Computed values

With DFT (LDA), we obtain for MoNiAl2 [Fm-3m] (+3% biaxial strain in the (001) plane) (remark: doubtful) a strain energy of 16.26 meV/atom.
In the lab, Ca3PI3 (I4132) shows a volume of 33.35 Å³/atom (diffraction). With PET-MAD-S 1.6+D3(BJ) (machine-learned potential), we obtain for Ca3PI3 [Pmm2] a mean atomic volume of 38.9 Å3/atom.
Calculations on BaLuO6I [P312] (+3% biaxial strain in the (0001) plane) with DFT (r2SCAN) yield a mean atomic volume of 17.0 Å3/atom.
Calculations on CaNb2Ru3 [P4/mmm] with DFT (r2SCAN) yield an enthalpy of formation of -0.24 eV/atom.
Calculations on LuCoH6 [R-3m] (+2.25% biaxial strain in the (0001) plane) with DFT-PBEsol yield a computed band gap E_g of 1.12 eV.
Calculations on LiCd2InTeSe3 [Cm] with DFT-PBEsol yield a mean atomic volume of 28.4 Å3/atom.
With DFT (r2SCAN), we obtain for Pd4AuIn [C2/m] (at 12 GPa) a mean density of states in a window of roughly ±0.2 eV centred on E_F of 0.385 states/eV per atom.
With DFT-PBEsol, we obtain for Cu3YAl2O6 [C2/m] a mean atomic volume of 11.5 Å3/atom.
With hybrid DFT (HSE06), we obtain for chalcopyrite zinc tin antimonide a mean atomic volume of 31.7 Å3/atom.
With hybrid DFT (HSE06), we obtain for AgMnInS3 [P1] (+2% biaxial strain in the (001) plane, other dimensions held) a total magnetic moment per atom of 0.00 μB/atom.
With r2SCAN+D3(BJ), we obtain for Hf2SnN [R3m] an enthalpy of formation of -1.15 eV/atom.
With DFT-PBEsol, we obtain for PdSnSb2 [Cmmm] an enthalpy of formation of -0.19 eV/atom.